DFT results

[MACE-MPA-0 (machine-learned potential)] TaWN2 in Pmm2, orthorhombic, (001) in-plane biaxial strain of -1.5%: average volume per atom = 10 Å³/atom
[PET-OMat-S+D3(BJ) (machine-learned potential)] cubic AlSb: average volume per atom = 29 Å³/atom; vs measured: volume = 28.86 Å³/atom (diffraction)